r²SCAN predicts that CaAl2HfO6 [P4/mmm] has a calculated band gap of 2.6 eV.

revPBE gives tetragonal W3Ge2Si4 [I4/mmm] (+2.25% (001) biaxial strain) a density of states within about 0.2 eV of the Fermi level of 0.122 states/eV per atom.

GGA-PBEsol predicts that tetragonal Li2FCl [P4/mmm] has a mean electron effective mass of 0.54 electron masses.

GGA-PBEsol predicts that bromellite (BeO) (uniaxial strain ∥ [0001]: +0.8%) has a volume of 7 Å³ per atom. Measurements on unstrained BeO (P63mc) find a volume of 6.90 Å³/atom (diffraction).

r²SCAN predicts that GeSi7 [Cm] (at 2 GPa) (remark: without LO-TO splitting) has a highest zone-center phonon frequency of 521 cm⁻¹.

revTPSS predicts that tetragonal BaAl2HfO6 [P4/mmm] has a calculated band gap of 2.1 eV.

GGA-PBEsol gives rhombohedral LaLuIn2O6 [R32] (remark: doubtful) a hole mass (harmonic mean over directions) of 1.282 m_e.

r²SCAN predicts that tetragonal Pb2HgSeTe2 [I4mm] has a density of 8.345 g/cm³, a mean distance to the nearest neighbour of 3.041 Å, a lattice constant a of 4.389 Å, a lattice constant c of 19.61 Å and a mean distance from the Hg site to its 6 nearest neighbours of 3.170 Å.